First-principles data

MgCdZn2S4 (11-20) surface (space group P3m1), film thickness 9.8 Å | PET-MAD-S 1.6 (machine-learned potential) | E_surf 0.48 J m-2
B2 LuIr | DFT (LDA) (remark: doubtful: the average over energy may be far from the value at the Fermi level itself, and can even change the other way) | N(E) within ~0.4 eV of EF 0.379 states/eV per atom
L12 NiAu3 (111) surface, film thickness 9.1 Å | DFT-PBE | E_vac − EF 5.18 eV
PbBr2 (space group P6_3mc), two-dimensional (2D) nanosheet, 1-layer-thick film | rev-vdW-DF2 | electron affinity 4.41 eV
Pb2Be2MgS5 (space group C2/m) | DFT-r2SCAN (remark: doubtful: it includes the strain energy of another functional's geometry) | heat of formation -0.83 eV per atom
thortveitite-type In2Ge2O7 (110) surface, film thickness 5.2 Å | DFT-PBEsol | E_surf 0.97 J m-2
Sc4InN5 (space group C2/m), point defect C_N (next to 2 In and 4 Sc), substitution level 1/15 | optB88-vdW | computed largest spacing between adjacent energy levels near the Fermi level 0.563 eV | computed occupied-unoccupied gap 0.000 eV
MgZnSe2 (space group P3m1) | DFT (LDA) | cell length a 4.034 Å | unit cell dimension c 6.643 Å | ρ 4.394 g/cc | nearest-neighbor distance averaged over all atoms 2.444 Å | mean interatomic distance between magnesium and its 4 nearest neighbouring atoms 2.514 Å
KSbS2 (001) surface (space group C2/c), film thickness 8.9 Å | DFT-PBE | ionisation energy 4.67 eV
AlB2-type CrB2 (space group P6/mmm) | DFT-PBEsol | N(E) within ~0.4 eV of EF 0.739 states/eV per atom | spin polarisation near the Fermi level 44.23 % | largest atomic spin magnetic moment 0.647 μ_B | Drude plasma energy ħω_p averaged over directions 5.567 eV | bare in-plane plasma frequency ωp,ab 5.185 eV | c-axis unscreened plasma energy 6.263 eV [measured: ordered moment = 0.5 μB (for Cr, in a cycloidal order, by neutron scattering, on a very thin sample)]
Cs2SiCl5F (space group I4mm) | SevenNet-l3i5 (machine-learned potential) | atomic volume 30.9 Å^3/atom
NiAgCu2 (space group I-4m2), (100) surface, 7.4 Å film | PET-OMat-S (machine-learned potential) | E_surf 1.43 J m-2
GaN, slab model of the (10-10) surface, around 8 Å in thickness | DFT-PBEsol | cell length a 3.181 Å | b-axis length 5.184 Å | nearest-neighbor distance averaged over all atoms 1.872 Å | vertical height h between the lowest and highest atoms 6.390 Å
Hf3Zr2N5 (space group R-3m), neutral Zr vacancy, 30-atom cell | AM05 | N(E) within ~0.4 eV of EF 0.254 states/eV per atom
LaFe2AsN (100) surface (space group Cmcm), film thickness 5.8 Å | DFT-PBEsol (remark: doubtful) | E_surf 1.89 J m-2
wurtzite ZnS (space group P63mc), (10-10) surface, 16.4 Å film | PBE+D3 | ionisation energy 5.94 eV [measured: ZnS (phase not stated): ionisation energy = 7.5 eV (photothreshold)]
MgHg3ZnTe5 (100) surface (space group Imm2), film thickness 9.1 Å | DFT-HSE06 | electron affinity 3.83 eV
CdHg2STe2 (11-20) surface (space group P3m1), film thickness 9.1 Å | DFT-HSE06 | computed energy gap 1.56 eV
Pb5S3SeTe (11-20) surface (space group R3m), film thickness 8.6 Å | DFT-PBEsol | nearest-neighbor distance averaged over all atoms 2.785 Å | height difference between the highest and lowest nuclei in the film 7.019 Å | minimum nearest-neighbour distance 2.723 Å
FeB4 (space group Pnnm), (010) surface, 10.5 Å film | DFT-PBEsol (remark: doubtful) | E_surf 3.87 J m-2
PbSn2SSe2 (10-10) surface (space group P-3m1), film thickness 7.3 Å | DFT-HSE06 | electron affinity 4.27 eV
Bi2OS2, two-dimensional (2D) nanosheet | LAK | electron affinity 3.88 eV
IrSn2 (111) surface (space group Fm-3m), film thickness 3.7 Å | DFT (LDA) | E_vac − EF 4.42 eV
Li3SbTe4 (space group P-43m) | PBE0@PBE (remark: doubtful) | computed largest spacing between adjacent energy levels near the Fermi level 2.263 eV
cubic Ag2O | optB88-vdW (remark: doubtful) | C11 75.04 GPa | C12 76.34 GPa | C44 -0.95 GPa
Nb2AsP (010) surface (space group Imm2), film thickness 6.8 Å | DFT-PBEsol | nearest-neighbor distance averaged over all atoms 2.494 Å | height difference between the highest and lowest nuclei in the film 5.551 Å | minimum nearest-neighbour distance 2.451 Å
WMoSTe3 (space group Imm2) | PET-OMat-S (machine-learned potential) (remark: doubtful: it includes the strain energy of another functional's geometry) | heat of formation -0.29 eV per atom
ScAgBr4 (space group P2/m) | MACE-MPA-0+D3(BJ) (machine-learned potential) | atomic volume 28.4 Å^3/atom
MoSeTe (space group P-6m2) | DFT (LDA) | heat of formation -0.45 eV per atom
CdCl2-type CdBr2 (space group R-3m), sheet, 1 layer | PBE+D3(BJ) | electron affinity 3.91 eV
Y2Hf2Zr3Ti (space group Fmm2) | AM05 | computed energy gap 0.00 eV
SnGe4CSi14 (space group P1) | DFT-PBE | HV (empirical estimate) 9.089 GPa | vL (polycrystal) 7.019 km s⁻¹ | transverse acoustic velocity vT in polycrystalline form 4.254 km s⁻¹ | θD from elastic constants 512.8 K